Calculations on AgGaO4Zn2 [I-42m, No. 121] with GGA-PBEsol yield an atomic volume of 12.5 Å3/atom.
Calculations on Al2Ba2CdO6 [C2/m, No. 12] with HSE (remark: doubtful) yield a harmonic mean of the directional hole effective masses of 1.428 m0.
With r²SCAN, we obtain for Cd5MgTe7Zn [Cm, No. 8] an electron effective mass m* of 0.11 m0.
Calculations on IrCu [P4/nmm] with HSE (remark: doubtful: the k-mesh, or the interpolation on it, may be too coarse) yield an electronic density of states near the Fermi level (within about 0.2 eV) of 0.396 states/eV per atom and a mean carrier speed at the Fermi energy of 5.207 10⁵ m/s.
Calculations on Ba3Lu4O9 [R-3, No. 148] with AM05 (remark: doubtful: it includes the strain energy of another functional's geometry) yield an enthalpy of formation of -3.31 eV atom⁻¹.
With DD-RSH-CAM, we obtain for N [P42/mnm, No. 136] (under 2 GPa pressure) a calculated direct gap Eg,dir of 13.51 eV. Experiment gives N2 (Pa-3) an optical gap of 8.5 eV (film, 6 K, VUV absorption).
With r²SCAN, we obtain for Cs2Ag2TiSe4 [C222] (remark: without LO-TO splitting) a highest phonon wavenumber at q = 0 (without LO–TO splitting) of 326 cm-1.
With rSCAN, we obtain for AgHf2In [P4/mmm, No. 123] an atomic volume of 20.2 Å3/atom.
With r²SCAN, we obtain for Al4Ga3La2Zn [P-4m2, No. 115] an atomic volume of 20.3 Å3/atom.
Calculations on B11 AuTi [P4/nmm, No. 129] with r²SCAN (remark: without LO-TO splitting) yield a highest phonon wavenumber at q = 0 (without LO–TO splitting) of 287 cm-1.
With DFT-LDA, we obtain for TiAl3-type Pd3Ta an electronic density of states near the Fermi level (within about 0.2 eV) of 0.353 states/eV per atom and a mean carrier speed at the Fermi energy of 5.345 10⁵ m/s.
Calculations on AlCNTi3 MAX phase [P-3m1, No. 164] with r²SCAN yield an enthalpy of formation of -1.22 eV atom⁻¹.
With rVV10, we obtain for SnHgSeTe [P-6m2] (remark: without LO-TO splitting) a highest phonon wavenumber at q = 0 (without LO–TO splitting) of 139 cm-1.
Calculations on CMgN2 [I-4m2, No. 119] with GGA-PBEsol yield an atomic volume of 14.0 Å3/atom.
Calculations on As2CaMg2 [P-3m1, No. 164] with DFT-LDA (remark: without LO-TO splitting) yield a highest phonon wavenumber at q = 0 (without LO–TO splitting) of 285 cm-1.
Calculations on As3Ga2In4P3 [P3m1, No. 156] with DFT-LDA (remark: doubtful: the smearing may have much effect on the result; without LO-TO splitting) yield a highest phonon wavenumber at q = 0 (without LO–TO splitting) of 360 cm-1.